First-principles data

cubic perovskite SrSnO3 by r2SCAN+rVV10 -> ΔHf -2.53 eV per atom
Ba3Zr2O7(001) surface (I4/mmm) by band alignment in G0W0 (on r2SCAN's bands) -> ionization energy (G0W0) 5.19 eV, electron affinity χ of the lowest-energy surface from G_0W_0 -0.02 eV
X2-Y2SiO5 (C2/c) by HSE -> calculated min. direct gap 6.48 eV, calculated Eg^SOC 6.48 eV, theoretical density 4.41 g cm⁻³, decomposition energy ΔEd (compound minus competing phases) -34 meV per atom; vs experiment: optical gap = 6.69 eV (8 K), density = 4.54 g/cm³
Ba4HfO6 (R-3c) by HSE -> volume 18.2 Å³/atom
Na6BeO4 (P6_3mc) by r2SCAN+rVV10 -> bulk modulus K 69 GPa
CaCO3 (P-1) by r²SCAN -> hole polaron level above the VBM 2.45 eV, hole self-trapping energy 1.09 eV
ThAg8Al4 (I4/mmm) by r²SCAN -> volume 18.5 Å³/atom
CuPt-ordered In2SbAs (R3m) by r2SCAN+rVV10 -> elongation of the Wulff shape 1.05, flatness of the Wulff construction 1, relative area of the most exposed facet family in the Wulff construction 46 %, mean specific surface energy of the Wulff polyhedron 0.585 J m⁻², formation energy ΔEf for a 5 nm crystallite -0.105 eV per atom, Wulff crystal sphericity 0.93
ZnMn3Te4(331) surface (P-43m) by r2SCAN+rVV10 -> γ_surf 0.55 J m⁻²
CeCu4Al (Cmmm) by GGA-PBEsol -> magnetization M 0.10 μB/atom
MnGe2Se4 (P2_1/m) by r2SCAN+rVV10 -> shear modulus of elasticity 15 GPa, modulus of elasticity in tension 40 GPa
Mg4Ag5In (P4/mmm) by r²SCAN -> theoretical density 6.81 g cm⁻³, decomposition energy ΔEd (compound minus competing phases) 16 meV per atom, E_coh per atom 2.54 eV per atom, DOS at the Fermi level 0.25 per eV per atom